First-principles data

[GGA-PBEsol] Zr3TaC2 [P-3m1, #164]: bulk modulus = 146 GPa
[HSE] YGaN2 [P3m1, #156]: volume = 15 Å³/atom
[HISS+SOC] Cs2Zn2STe2 [C2/m, #12]: calculated smallest direct gap = 2.718 eV
[HSE] HfTi2B4 [Immm, #71], Nb(Ti), site fraction 1/10: substitution energy = -0.1 eV
[r²SCAN] TaW3S2Se6 [P-6m2, #187], Sb(Se) (site 1 of 3), site fraction 1/18 (remark: doubtful: it includes the strain energy of another functional's geometry): substitution energy = 2.1 eV
[HISS] cubic CaGeO3 perovskite [Pm-3m]: shear modulus (Hill average) = 143.8 GPa, Young's modulus (Hill average) = 355.5 GPa, elastic constant C11 = 388.4 GPa, elastic constant C12 = 142.3 GPa, elastic constant C44 = 159.7 GPa, Poisson's ratio (Hill average) = 0.236; vs experiment: CaGeO3 (Pnma): shear modulus = 109.5 GPa (ultrasonic interferometry with synchrotron X-rays)
[HSE06+D3] AsSe2 [C2/m, #12], sheet, 3 ML: electron affinity = 3.9 eV
[DFT-LDA] Co3Sn7 [Im-3m], neutral Co vacancy, 40-atom cell, Co-rich (remark: doubtful: it includes the strain energy of another functional's geometry): defect formation energy = 1.0 eV